First-principles data

DFT-PBEsol run on high-pressure clinoenstatite (magnesium metasilicate), -2.25% biaxial strain parallel to (001) finished: strain energy per atom = 7.846 meV per atom, mean in-plane stress σ∥ (positive = tensile) = -5.806 GPa
DFT-HSE06 run on TaVWRu in #99, uniaxial strain ∥ [110]: -4.5% finished: near-Fermi-level density of states (DOS, window half-width ≈ 0.2 eV) = 0.282 states/eV per atom, Fermi velocity averaged over the Fermi surface = 4.379 10⁵ m/s, strain energy per atom = 29.60 meV per atom, uniaxial stress (tension positive) = -13.02 GPa
rigid-ion Morse (force field) run on NiAs-type BaO in P63/mmc, -2.4% uniaxial strain along [1-100] finished: strain energy per atom = 1.775 meV per atom, uniaxial stress (tension positive) = -1.083 GPa
mBEEF run on BaIrSiO6 in P312 finished: net magnetic moment μ = 0.29 μB per atom
DFT-PBEsol run on CsKNa₂Te₂ in #99 finished: ΘD (elastic) = 149.5 K
PET-OMAD-S (machine-learned potential) run on TiZrBi in I4/mmm finished: c44 = 28.66 GPa, Hill-averaged Poisson ratio = 0.328
MACE-MPA-0 (machine-learned potential) run on rhombohedral lanthanum iron oxide, +2.4% (0001) biaxial strain, out-of-plane dimension fixed finished: strain energy per atom = 18.44 meV per atom, mean in-plane stress σ∥ (positive = tensile) = 9.346 GPa
PBEsol+D3(BJ) run on BaSrAuAs in F-43m finished: average volume per atom = 27.3 Å³/atom
MS2 run on KBiSSe in #160 finished: calculated band gap = 1.53 eV
PET-OMat-S (machine-learned potential) run on Ti2Ni3 in C2/m finished: average volume per atom = 12.8 Å³/atom
MS0 run on RuPtO₄ in #65 finished: calculated band gap = 0.00 eV
optB88-vdW run on HfIrPtAu in #47 finished: frequency of the lowest Γ-point optical mode (negative values denote imaginary frequencies) = 93.26 cm⁻¹
DFT-HSE06 run on hexagonal Gd2O3 in P-3m1, +3.38% shear strain between [1-100] and [0001] finished: net magnetic moment μ = 2.80 μB per atom
DFT-PBEsol run on Mo3HfCN3 in P4mm (remark: without LO-TO splitting) finished: ω_max(Γ) = 579 cm⁻¹
SevenNet-0 (machine-learned potential) run on Sr3Ga2O6 in I4/mmm finished: c44 = 52.98 GPa, Hill-averaged Poisson ratio = 0.302
rev-vdW-DF2 run on B₂AsN in #115, +1.5% (001) biaxial strain, out-of-plane dimension fixed finished: frequency of the lowest Γ-point optical mode (negative values denote imaginary frequencies) = 304.9 cm⁻¹
r²SCAN+SOC run on Ca₂RhAl₃ in #166 finished: ΔEf = -0.55 eV/atom
modified Tersoff (force field) run on elemental silicon-III, uniaxial strain ∥ [001]: -1.5% finished: strain energy per atom = 0.586 meV per atom, uniaxial stress (tension positive) = -0.703 GPa
DFT-HSE06 run on baddeleyite-type TaNO, -0.8% biaxial strain parallel to (010) finished: calculated minimum direct band gap = 3.268 eV; vs experimental value: unstrained TaNO (P21/c): smallest direct gap 2.67 eV (powder, optical)
SevenNet-0 (machine-learned potential) run on orthorhombic perovskite lanthanum indium oxide finished: ΔEf = -2.55 eV/atom
DFT (LDA) run on MgBi₂HfO₆ in #146 finished: calculated minimum direct band gap = 3.188 eV
DFT (LDA) run on YCuSe₂ in #156 finished: frequency of the lowest Γ-point optical mode (negative values denote imaginary frequencies) = 87.10 cm⁻¹
DFT-PBEsol run on CaRu₂GeP in #107 finished: room-temperature resistivity = 24.6 μΩ·cm
HSE06+D3(BJ) run on aluminium monotelluride (AlTe) in #166 finished: calculated band gap = 1.60 eV